First-principles data

Within PBE, a two-dimensional (2D) nanosheet of vanadium sulfide (VS2) is found to have a near-Fermi-level density of states (DOS, window half-width ≈ 0.2 eV) of 0.796 states/eV per atom.
full-Heusler NbFe2Al [#225] was studied in PET-OMat-S (machine-learned potential), where its atomic volume equals 13.0 A^3/atom.
Cs2AuGaI6 [P4/mmm] was studied in PBEsol (remark: doubtful), where its near-Fermi-level density of states (DOS, window half-width ≈ 0.2 eV) equals 0.127 states/eV per atom.
cadmium copper oxide (CdCu3O4) [#6] ((001)-plane biaxial strain: +2.4%) was studied in r2SCAN (remark: doubtful: it includes the strain energy of another functional's geometry), where its E(ε) − E(0) equals 3.273 meV atom⁻¹.
BiSbS2 [P3m1] was studied in PBEsol+D3(BJ), where its ΔHf equals -0.50 eV per atom.
Within LDA, Cd6S4SeTe [#156] is found to have a ΔHf of -0.57 eV per atom.
europium cadmium selenide (Eu2CdSe3) [#62] was studied in PBE+U, where its largest single-site spin moment (m_max) equals 6.740 μ_B.
tungsten molybdenum nitride (WMo3N4) [#10] was studied in MACE-MPA-0 (machine-learned potential), where its energy difference ΔE with respect to the C2/m ordered configuration equals -1.800 meV atom⁻¹.
Within PBE, the Fe-Au compound Fe2Au3 [#139] is found to have a calculated energy band gap of 0.00 eV.
Within LDA, cobalt selenide (CoSe) [#194] (ε_[0001] = -3.6%, uniaxial) (remark: doubtful) is found to have a ⟨vF⟩ of 3.454 10⁵ m/s.
Within PBE+D3, In2SeS [#160] (at 4 gigapascals) is found to have a calculated energy band gap of 0.67 eV.
Within PET-MAD-S 1.6 (machine-learned potential), KAsTe2 [#127] is found to have a bulk modulus K of 17 GPa.
Ni4TiSiO8 [#216] was studied in MACE-MPA-0 (machine-learned potential), where its VRH shear modulus G equals 75.28 GPa, its modulus of elasticity (Hill average) equals 197.4 GPa, its c11 equals 280.5 GPa, its c12 equals 120.5 GPa, its c44 equals 72.30 GPa and its ν (Hill average) equals 0.311.
lithium gold indium germanide (Li4AuInGe2) [#166] (in the Li4AuInSn2 lattice) was studied in revPBE, where its near-Fermi-level density of states (DOS, window half-width ≈ 0.2 eV) equals 0.354 states/eV per atom.
Within AM05, bcc Co is found to have a near-Fermi-level density of states (DOS, window half-width ≈ 0.2 eV) of 1.484 states/eV per atom, a ⟨vF⟩ of 3.192 10⁵ m/s, a spin polarisation near the Fermi level of -80.30 % and a largest single-site spin moment (m_max) of 1.788 μ_B. Measurements on Co (Im-3m) find an ordered moment of 1.7 μB (film, for Co).
lanthanum titanium aluminum oxide (La3TiAl2O9) [#65] ((001)-plane biaxial strain: +0.8%) was studied in SevenNet-0 (machine-learned potential), where its E(ε) − E(0) equals 1.223 meV atom⁻¹ and its mean biaxial stress (tension positive) equals 2.108 GPa.
B1 InN was studied in PBEsol, where its ΔHf equals 0.12 eV per atom. When InN (P63mc) is measured, the formation enthalpy is -4.8 kcal/mol (298 K).
Within PBEsol, a two-dimensional (2D) nanosheet of GeBrI (+0.5% equibiaxial in-plane strain) is found to have an E(ε) − E(0) of 0.189 meV atom⁻¹ and an average in-plane stress σ2D (+ tensile, − compressive) of 0.164 N/m.
InAlAs2 [P3m1] was studied in PBEsol, where its calculated direct band gap equals 0.527 eV.
PtGe3S2Se2 [#44] was studied in PBE, where its mass per unit volume equals 6.627 g/cm^3, its mean nearest-neighbor separation equals 2.573 Å, its cell length a equals 5.421 Å, its unit cell dimension b equals 5.463 Å, its cell length c equals 10.74 Å and its mean Pt-site bond distance (CN = 5) equals 2.631 Å.
Within PBEsol, orthorhombic perovskite BaTiO3 ((001)-plane biaxial strain: -1.6%) (remark: without LO-TO splitting) is found to have a highest optical phonon frequency at Γ of 536 cm⁻¹. In experiments on unstrained BaTiO3 (Amm2), the highest zone-centre phonon is 532 cm⁻¹ (Raman scattering).
Within PET-OMAD-S (machine-learned potential), tantalum niobium nitride (TaNbN2) [#6] ((001)-plane biaxial strain: +1%) is found to have an E(ε) − E(0) of 4.358 meV atom⁻¹ and a mean biaxial stress (tension positive) of 6.485 GPa.
sodium tantalum selenide (Na3TaSe4) [#217] was studied in LDA, where its atomic volume equals 23.7 A^3/atom.
high-pressure clinoenstatite (MgSiO3) was studied in PBE (remark: doubtful: it includes the strain energy of another functional's geometry), where its ΔHf equals -2.79 eV per atom. Experimentally, MgSiO3 (enstatite (orthorhombic), Pbca) has a formation enthalpy of -1545.6 kJ/mol, or -3.2037 eV/atom (298.15 K).